Simulation summary

Task: estimate the HISS result for a slab model of the (010) surface of GdSi (gadolinium silicide) (approximately 8 Å thick).
Answer: calculated VBM–CBM gap 0.0 eV

Q: What does HSE give for the (010) face of MgZn4O5 (magnesium zinc oxide) (Immm) (6.4 Å thin film)?
A: The electron affinity χ is 3.0 eV.
As measured, Zn0.8Mg0.2O (P63mc) has an electron affinity of 3.7 eV (film, UPS and UV-vis Tauc gap).

Q: What does GGA-PBEsol give for the (001) face of NaMoF6 (sodium molybdenum fluoride) (Fm-3m) (8.4 Å thin film)?
A: The electron affinity χ is 5.3 eV.

Q: What does PET-OMat-S (machine-learned potential) give for KMgSbBr5Cl (P1)?
A: The G_VRH is 5.42 GPa, the VRH Young's modulus is 14.24 GPa, the highest zone-center phonon frequency of the computed cell is 254.2 cm-1, the excess enthalpy over a mechanical mixture of P312 KMgSbCl6 and P312 KMgSbBr6 is -0.058 meV/atom, the ν (Hill average) is 0.314 and the longitudinal wave velocity of the polycrystalline aggregate is 2.492 km/s.

Q: What does optB88-vdW give for the (100) surface of CoNi5 (Cmmm) (10.4 Å film)?
A: The electronic density of states near the Fermi level (within about 0.2 eV) is 1.399 states/eV per atom, the spin polarization near the Fermi level is -80.78 % and the largest local spin magnetic moment μ_spin is 1.881 μ_B.

Task: estimate the GGA-PBEsol result for the (110) face of RbKS (rubidium potassium sulfide) (Pnma) (10.6 Å thin film).
Answer: ionization potential 3.1 eV

Task: estimate the HSE result for the (100) surface of TiRh2Si (I4/mmm) (3.9 Å film).
Answer: calculated VBM–CBM gap 0.0 eV

Q: What does GGA-PBEsol give for BiSb2Au3F18 (Immm)?
A: The formation energy from the elements is -1.7 eV atom⁻¹.